First-principles data

Q: What does LDA give for a sheet of monoclinic LaYC2I2 (No. 8) (1L)?
A: The computed band gap is 0.00 eV.

Experimentally, SiSe2 (Ibam) has a volume of 28.25 Å³/atom (diffraction).
Q: What does PET-OMAD-S+D3(BJ) (machine-learned potential) give for orthorhombic SiSe2 (No. 72)?
A: The volume is 24.6 Å³/atom.

Q: What does WC give for rhombohedral ordered In0.5Al0.5P0.5As0.5 (No. 160)?
A: The computed widest gap near the Fermi level is 1.322 eV and the computed gap between filled and empty levels is 1.322 eV.

Q: What does GLLB-SC give for orthorhombic lithium palladium oxide (Li2PdO2) (No. 71)?
A: The computed smallest direct gap is 2.872 eV.

Q: What does LDA give for substitutional Pb on the Sb site (Pb_Sb) in tetragonal niobium antimonide (Nb3Sb) (No. 131) (biaxial ε∥ = -2.4% on (001), 25% Pb)?
A: The lattice constant a is 5.078 Å, the lattice constant c is 5.336 Å, the mean distance from the doped site to its 12 nearest neighbours is 2.910 Å and the change in volume per atom is 0.858 %.

Experimentally, LuVO4 (I41/amd) has a band gap of 3.76 eV (optical absorption).
Task: estimate the GGA-PBEsol result for scheelite LuVO4.
Answer: computed band gap 2.49 eV

Task: estimate the vdW-DF-cx result for the (101) surface of tetragonal nickel boride (Ni2B) (No. 140) (thickness t = 8.0 Å).
Answer: density of states within about 0.2 eV of the Fermi level 0.615 states/eV per atom

Q: What does GGA-PBEsol give for the (110) surface of RuAl2 (I4/mmm) (13.3 Å film)?
A: The surface energy is 1.96 J/m2.

Task: estimate the GGA-PBEsol result for the (001) surface of orthorhombic intermetallic TiAl2 (No. 63) (thickness t = 5.6 Å).
Answer: mean distance to the nearest neighbour 2.710 Å, distance between the film's outermost nuclei 3.819 Å and shortest distance between two atoms 2.686 Å

Task: estimate the PBE+D3 result for the (11-20) surface of hexagonal calcium gallium phosphide (CaGa2P2) (No. 194) (thickness t = 3.9 Å).
Answer: electron affinity 3.16 eV

Task: estimate the PW91 result for substitutional Ge on the Al site (Ge_Al) in monoclinic ordered Sc0.5In0.125Al0.25Ga0.125N (No. 10) (substituted fraction x = 1/4) (remark: doubtful: it includes the strain energy of another functional's geometry).
Answer: substitution energy 3.23 eV

Task: estimate the GGA-PBEsol result for a sheet of PtAsBr (P3m1) (3 layers).
Answer: computed band gap 0.26 eV

Task: estimate the GGA-PBE result for the (100) surface of monoclinic scandium oxide (Sc2O3) (No. 12) (thickness t = 16.9 Å).
Answer: ionization energy 6.34 eV

Task: estimate the GGA-PBE result for In substituting for Nb in NbZrO4 (P-4m2) (under -2.4% of biaxial strain in the (001) plane, 1 in 4) (remark: doubtful: it includes the strain energy of another functional's geometry).
Answer: substitution energy 0.70 eV

Task: estimate the GGA-PBE result for the (11-20) surface of trigonal PtSeTe (No. 156) (thickness t = 9.8 Å).
Answer: mean distance to the nearest neighbour 2.528 Å, distance between the film's outermost nuclei 8.092 Å and shortest distance between two atoms 2.425 Å

Q: What does r²SCAN give for substitutional Ga on the As site (Ga_As) (4-fold site) in tetragonal yttrium copper arsenide (YCuAs2) (No. 129) (substituted fraction x = 1/16) (remark: doubtful: it includes the strain energy of another functional's geometry)?
A: The substitution energy is 1.59 eV.

Q: What does GGA-PBEsol give for the (010) surface of orthorhombic intermetallic TaW (No. 65) (thickness t = 13.7 Å)?
A: The surface energy is 3.01 J/m2.

Task: estimate the Stillinger-Weber (force field) result for monoclinic ordered Zn0.375Hg0.125Cd0.5Te (No. 5).
Answer: volume 31.7 Å³/atom

Q: What does GGA-PBE give for a neutral Ti vacancy in BaTiO3 (Pm) (30-atom cell) (remark: doubtful)?
A: The net spin moment of the cell is 4 μB and the largest spin moment on one atom is 0.435 μB.

Task: estimate the GGA-PBEsol result for the (010) surface of orthorhombic ordered W0.6Mo0.4 (No. 69) (thickness t = 9.0 Å).
Answer: work function 4.51 eV

Task: estimate the rev-vdW-DF2 result for a sheet of rhombohedral GeBiSbTe4 (No. 160) (2-layer slab) (remark: doubtful).
Answer: ionization energy 4.93 eV

Q: What does LDA give for the (11-20) surface of rhombohedral ordered Cd0.4Hg0.2Zn0.4S (No. 160) (thickness t = 8.0 Å)?
A: The computed band gap is 1.57 eV.

As measured, bulk CuGa0.5Al0.5O2 (alloy, R-3m) has a band gap of 2.84 eV (optical absorption).
Task: estimate the LAK result for the (001) surface of orthorhombic ordered CuGa0.5Al0.5O2 (No. 58) (thickness t = 4.4 Å).
Answer: computed band gap 1.08 eV

Experiment gives the (110) surface of Nb (Im-3m) a work function of 4.63 eV ((110) face).
Task: estimate the WC result for the (110) surface of Nb (thickness t = 9.4 Å).
Answer: work function 4.90 eV